According to r2SCAN, the Mössbauer signal from 197Au nuclei in Y₂RuAu (P4/mmm) has a nuclear quadrupole splitting of Au of -0.86 mm/s, a gold electric field gradient (Vzz) of -8.12 ×10²¹ V/m² and an asymmetry parameter η of the Au EFG tensor of 0.00.
According to r2SCAN, Pt5CdGe (P4/mmm) has a germanium electric field gradient (Vzz) of 0.46 ×10²¹ V/m², a magnitude of CQ(Ge) of 2.16 MHz and a position of the highest-frequency peak in the germanium NQR spectrum of 0.360 MHz.
According to r2SCAN, SrYPt₂ (P4/mmm) has a platinum electric field gradient (Vzz) of -4.76 ×10²¹ V/m² and an asymmetry parameter η of the Pt EFG tensor of 0.00.
At the r²SCAN+rVV10 level, Cu₂HgSnTe₂S₂ (C2) shows a √⟨u_a²⟩ of Sn at 298 K of 0.102 Å, a root-mean-square displacement of tin atoms along b at 298 K of 0.109 Å, an rms vibrational amplitude of tin in the c direction at 298 K of 0.110 Å, a √⟨u_a²⟩ of Te at 298 K of 0.113 Å, a root-mean-square displacement of tellurium atoms along b at 298 K of 0.111 Å and an rms vibrational amplitude of tellurium in the c direction at 298 K of 0.111 Å.
According to r2SCAN, SrCa₂IrO₅ (Immm) has an iridium electric field gradient (Vzz) of 9.88 ×10²¹ V/m², an asymmetry parameter η of the Ir EFG tensor of 0.27, a magnitude of CQ(Ir) of 195 MHz and a position of the highest-frequency peak in the iridium NQR spectrum of 98.6 MHz.
At the r²SCAN+rVV10 with HSE06 band edges level, Fm-3m PbSe(111) on Pmn21 Cu2HgSiS4(010) (remark: this method missed its lab check) shows a conduction band offset of PbSe with respect to Cu₂HgSiS₄ of 0.10 eV.
According to r²SCAN with HSE06 band edges, a Cl_{O} center in Ba₂P₂TeO₉ (P1̄) (site 2i at 0.04 0.71 0.35, in the growth that favours it most) (remark: further charges may be stable) has a formation energy in the +1 charge state with the Fermi level at the valence band maximum of -0.68 eV.
According to r2SCAN, Ba3MgIr2O9 (P63/mmc) has a Fermi-level DOS including spin-orbit effects of 0.33 per eV per atom.
According to r²SCAN+U+rVV10, KHg₂MnCl₈ (P1̄) has a mercury electric field gradient (Vzz) of 18.0 ×10²¹ V/m² and an asymmetry parameter η of the Hg EFG tensor of 0.49.
According to r2SCAN, Mg₈Mn₃O₁₁ (R3̄m) has a TCW of -362 K.
At the r2SCAN level, NiCu₂Au₂ (C2/m) shows a gold electric field gradient (Vzz) of -2.41 ×10²¹ V/m², an asymmetry parameter η of the Au EFG tensor of 0.27, a magnitude of CQ(Au) of 31.9 MHz and a position of the highest-frequency peak in the gold NQR spectrum of 16.1 MHz.
At the r²SCAN with spin–orbit coupling level, Cr₄ZnGeC₂ (P6̄m2) shows a MAE per unit volume of -0.28 MJ/m³ and an E_MCA of -0.042 meV per magnetic atom.
At the r²SCAN+rVV10 shifted to the HSE06 gap level, IrSI (Pmmn) shows a n(589 nm) of 3.35.
At the r2SCAN level, the Mössbauer signal from 193Ir nuclei in La₇IrPt₄ (Cm) shows a nuclear quadrupole splitting of Ir of -0.35 mm/s, an iridium electric field gradient (Vzz) of -2.19 ×10²¹ V/m² and an asymmetry parameter η of the Ir EFG tensor of 0.39.
According to r²SCAN with HSE06 band edges, a Baᵢ center in LiBa₂ReN₄ (P2₁/m) (in the growth that favours it most) (remark: further charges may be stable) has a formation energy in the +2 charge state with the Fermi level at the valence band maximum of -1.89 eV, a formation energy in the +1 charge state with the Fermi level at the valence band maximum of 0.73 eV and a formation energy in the 0 charge state with the Fermi level at the valence band maximum of 3.50 eV.
Experimentally, BaCO3 (Pnma) has a thermal conductivity of 2.3 W/(m K) (polycrystal, 99% dense, 308 K, steady state). At the r2SCAN level, monoclinic barium carbonate (at 300 K) shows a lattice thermal conductivity κL in the a direction of 2.5 W/mK, a b-direction phonon thermal conductivity kph of 2.6 W/mK and a lattice part of the thermal conductivity along c of 2.3 W/mK.
At the r2SCAN level, Cu2CdGeTeS3 (Cm) shows a √⟨u_a²⟩ of S at 298 K of 0.100 Å, a root-mean-square displacement of sulfur atoms along b at 298 K of 0.101 Å and an rms vibrational amplitude of sulfur in the c direction at 298 K of 0.098 Å.
At the r2SCAN level, Ir₂In₂B (Immm) shows an iridium electric field gradient (Vzz) of -21.2 ×10²¹ V/m², an asymmetry parameter η of the Ir EFG tensor of 0.34, a magnitude of CQ(Ir) of 418 MHz and a position of the highest-frequency peak in the iridium NQR spectrum of 213 MHz.
According to r²SCAN with HSE06 band edges, an O_{N} center in Ca₃BN₃ (P4/mmm) (site 1c at 0.5 0.5 0, in the growth that favours it most) has a defect formation energy at mid-gap of -0.58 eV.
According to r2SCAN, Ca₂IrPtAl₄ (Amm2) has an iridium electric field gradient (Vzz) of 18.6 ×10²¹ V/m², an asymmetry parameter η of the Ir EFG tensor of 0.17, a magnitude of CQ(Ir) of 368 MHz, a position of the highest-frequency peak in the iridium NQR spectrum of 185 MHz, a platinum electric field gradient (Vzz) of 17.7 ×10²¹ V/m² and an asymmetry parameter η of the Pt EFG tensor of 0.51.
According to r²SCAN with spin–orbit coupling, Ti2MnIr2CuGa2 (P-4m2) has a Ti orbital magnetic moment (spin quantization axis along c) of -0.006 Bohr magnetons, a Mn orbital magnetic moment (spin quantization axis along c) of 0.056 Bohr magnetons, a Ga orbital magnetic moment (spin quantization axis along c) of 0.003 Bohr magnetons, a m_orb(Ti) for M ∥ b of -0.024 Bohr magnetons, a m_orb(Mn) for M ∥ b of 0.035 Bohr magnetons and a m_orb(Ga) for M ∥ b of 0.000 Bohr magnetons.
At the r²SCAN with spin–orbit coupling level, Hf₃FeC (Cmcm) shows a MAE per unit volume of 0.56 MJ/m³ and an E_MCA of 0.29 meV per magnetic atom.
According to HSE06, La₂PdO₅ (I4/m) has a largest magnitude of the magnetisation integrated over one Pd-centred atomic sphere of 0.75 Bohr magnetons and a largest magnitude of the magnetisation integrated over one O-centred atomic sphere of 0.34 Bohr magnetons.
At the r2SCAN level, Mg6ZnIn5 (P2/m) shows a spectral width of the hyperbolic regime of 0.00 eV.
At the r²SCAN+rVV10 level, a Pd (001)/TiO₂ (100) (rutile structure) stack (remark: this method failed a lab check: a work of adhesion's change between two substrates) shows a work of separation of 0.94 J m-2, a work of adhesion (capped at twice the metal surface energy) of 0.94 J m-2 and a wetting angle of 124 deg.
At the r²SCAN+rVV10 with HSE06 band edges level, Pm-3m YMg(100) on P4/nmm BiOI(001) (remark: this method failed a lab check: a barrier's change between two metals on one substrate) shows an n-SBH of 0.23 eV.
At the r2SCAN level, La₅In₂ (Ibam) shows an indium electric field gradient (Vzz) of 3.10 ×10²¹ V/m², an asymmetry parameter η of the In EFG tensor of 0.44, a magnitude of CQ(In) of 57.8 MHz and a position of the highest-frequency peak in the indium NQR spectrum of 9.48 MHz.
At the r²SCAN with spin–orbit coupling level, V2Mn (I4/mmm) shows a Mn orbital magnetic moment (spin quantization axis along c) of 0.007 Bohr magnetons and a m_orb(Mn) for M ∥ a of 0.007 Bohr magnetons.
According to r2SCAN, Nb₂Ir₂Au (P4/mbm) has an iridium electric field gradient (Vzz) of 1.58 ×10²¹ V/m² and an asymmetry parameter η of the Ir EFG tensor of 0.19.
According to r²SCAN+rVV10 shifted to the HSE06 gap, SbICl₄ (P1) has a n(589 nm) of 1.68.
At the r²SCAN+rVV10 with HSE06 band edges level, cubic ZrO₂ (111) deposited on cubic PbSe (100) (remark: this method missed its lab check) shows a conduction band offset of ZrO₂ with respect to PbSe of 1.81 eV.
According to r²SCAN with spin–orbit coupling, V4Cr3 (R-3m) has a MAE per unit volume of 0.17 MJ/m³ and an E_MCA of 0.023 meV per magnetic atom.